Simulation summary

When cubic AgSbO3 in Fd-3m is calculated with r2SCAN meta-GGA, the bulk modulus is 149 GPa.
We ran DFT (PBEsol) on tetragonal ordered Sn0.75Si0.25 in P-4m2 and found that its bulk modulus is 50 GPa.
When orthorhombic ordered W0.25Mo0.75S1.5Te0.5 in Imm2 is calculated with PET-OMAD-S+D3(BJ) (machine-learned potential), the bulk modulus is 73 GPa.
When ZnIn2S4 in Aem2 is calculated with PET-OMat-S (machine-learned potential), the bulk modulus is 33 GPa.
We ran revPBE+D3(BJ) on cubic Li3Cd intermetallic in Fm-3m and found that its bulk modulus is 28 GPa.
When monoclinic HfVO4 (hafnium vanadium oxide) in P21/c is calculated with PET-OMat-S (machine-learned potential), the bulk modulus is 211 GPa.
We ran MACE-MPA-0+D3(BJ) (machine-learned potential) on CuPt-ordered Ga2PAs in R3m and found that its bulk modulus is 81 GPa.
Measurements on PtAs2 (Pa-3) find a bulk modulus of 220 GPa (high-pressure equation of state). We ran MACE-MPA-0 (machine-learned potential) on cubic PtAs2 (platinum arsenide) in Pa-3 and found that its bulk modulus is 141 GPa.
We ran DFT (PBEsol) on hexagonal TaAs (tantalum arsenide) in P63/mmc and found that its bulk modulus is 188 GPa.
We ran MACE-MPA-0 (machine-learned potential) on Ta2AuPd in Pmmm and found that its bulk modulus is 215 GPa.
When orthorhombic TiAlN2 (titanium aluminum nitride) in Pmmn is calculated with MACE-MPA-0 (machine-learned potential), the bulk modulus is 247 GPa.
We ran MACE-MPA-0+D3(BJ) (machine-learned potential) on tetragonal AlSi2NbO8 in I-4m2 and found that its bulk modulus is 243 GPa.